Calculated properties

Formula & Space group & lab value & Functional & Remark & Result \\
\hline
TlLiF$_4$ & R$\bar{3}$m, rhombohedral & - & DFT-PBE & - & C13 41.42 GPa; C33 72.42 GPa; C44 32.35 GPa; VRH Poisson's ratio 0.374; longitudinal sound speed in the polycrystalline material 3.584 km/s; shear sound speed (polycrystalline) 1.608 km/s \\
AlGa$_2$P$_2$As & P3m1, trigonal & - & DFT-PBE & - & C13 33.74 GPa; C33 152.3 GPa; C44 40.92 GPa \\
Cd$_2$MgSeTe$_2$ & P3m1, trigonal & - & DFT-PBE & - & C13 25.04 GPa; C33 63.86 GPa; C44 11.77 GPa; VRH Poisson's ratio 0.339; longitudinal sound speed in the polycrystalline material 3.387 km/s; shear sound speed (polycrystalline) 1.670 km/s \\
Y2GaN3 & I4/mmm & - & WC & - & C13 106.2 GPa; C33 293.6 GPa; C44 105.3 GPa; VRH Poisson's ratio 0.229; longitudinal sound speed in the polycrystalline material 7.074 km/s; shear sound speed (polycrystalline) 4.194 km/s \\
Ag$_3$Cl$_2$Br & I4/mmm, tetragonal & - & DFT-PBE & - & C13 30.34 GPa; C33 62.65 GPa; C44 3.38 GPa; VRH Poisson's ratio 0.423; longitudinal sound speed in the polycrystalline material 2.955 km/s; shear sound speed (polycrystalline) 1.081 km/s \\
InGaAl2O6 & P-3m1 & - & DFT-PBEsol & - & C13 124.1 GPa; C33 324.0 GPa; C44 117.6 GPa; VRH Poisson's ratio 0.297; longitudinal sound speed in the polycrystalline material 7.751 km/s; shear sound speed (polycrystalline) 4.163 km/s \\
In$_3$Sb$_2$As & P3m1, trigonal & - & DFT-r2SCAN & doubtful & C13 26.32 GPa; C33 90.22 GPa; C44 21.17 GPa \\
Sb2SSeTe & R3m & - & PBE+D3(BJ) & - & C13 26.21 GPa; C33 49.06 GPa; C44 31.36 GPa; VRH Poisson's ratio 0.240 \\
lithium nickelate (LiNiO$_2$) & P4/mmm, tetragonal & - & vdW-DF & - & C13 83.06 GPa; C33 382.8 GPa; C44 101.3 GPa; VRH Poisson's ratio 0.261; longitudinal sound speed in the polycrystalline material 7.409 km/s; shear sound speed (polycrystalline) 4.215 km/s \\
B$_3$AlN$_2$P$_2$ & P3m1, trigonal & - & DFT-PBEsol & - & C13 56.95 GPa; C33 520.8 GPa; C44 98.20 GPa; VRH Poisson's ratio 0.239; longitudinal sound speed in the polycrystalline material 10.75 km/s; shear sound speed (polycrystalline) 6.294 km/s \\
MgCdZnTe3 & P3m1 & - & DFT-PBEsol & - & C13 27.91 GPa; C33 71.51 GPa; C44 12.83 GPa; VRH Poisson's ratio 0.338; longitudinal sound speed in the polycrystalline material 3.487 km/s; shear sound speed (polycrystalline) 1.724 km/s \\
alpha-germanium monotelluride & - & Poisson's ratio = 0.27 (resonant ultrasound spectroscopy at room temperature), longitudinal speed of sound = 2.98 km/s (polycrystal, 300 K, resonant ultrasound), transverse speed of sound = 1.8 km/s (polycrystal, resonant ultrasound spectroscopy) & DFT-PBE & - & C13 18.06 GPa; C33 37.09 GPa; C44 26.40 GPa; VRH Poisson's ratio 0.203; longitudinal sound speed in the polycrystalline material 3.322 km/s; shear sound speed (polycrystalline) 2.029 km/s \\
RuCoSi2 & P4/mmm & - & DFT-PBE & - & C13 145.2 GPa; C33 403.5 GPa; C44 62.91 GPa; VRH Poisson's ratio 0.349; longitudinal sound speed in the polycrystalline material 6.589 km/s; shear sound speed (polycrystalline) 3.174 km/s \\
SnPbLa$_2$O$_6$ & R$\bar{3}$, rhombohedral & - & PBE+U & - & C13 37.21 GPa; C33 114.7 GPa; C44 32.84 GPa; VRH Poisson's ratio 0.296; longitudinal sound speed in the polycrystalline material 4.446 km/s; shear sound speed (polycrystalline) 2.393 km/s \\
SnSi11 & R3 & - & GFN1-xTB (tight binding) & - & C13 44.09 GPa; C33 167.3 GPa; C44 32.59 GPa \\
MoWS$_2$Se$_2$ & P$\bar{6}$m2, hexagonal & - & r2SCAN+D3(BJ)-ATM & - & C13 9.31 GPa; C33 43.49 GPa; C44 14.08 GPa; VRH Poisson's ratio 0.214 \\